W (Im-3m) | r²SCAN | volume per atom 16.0 Å³/atom [experiment: volume 15.85 Å³/atom (298 K, diffraction)]
Ga4SbP3As2 (Cm) | PBEsol | mean bond length between the Sb site and its 4 nearest neighbours 2.706 angstrom
HgS (mercury sulfide) (P6_3mc), uniaxial strain ∥ [11-20]: -1% | Stillinger-Weber (force field) | volume per atom 25.0 Å³/atom [experiment: unstrained HgS (F-43m): volume 25.05 Å³/atom (diffraction)]
TiGeO4 (F-43m), on the lattice of SiGeO4 | MS2 | calculated E_gap 5.71 eV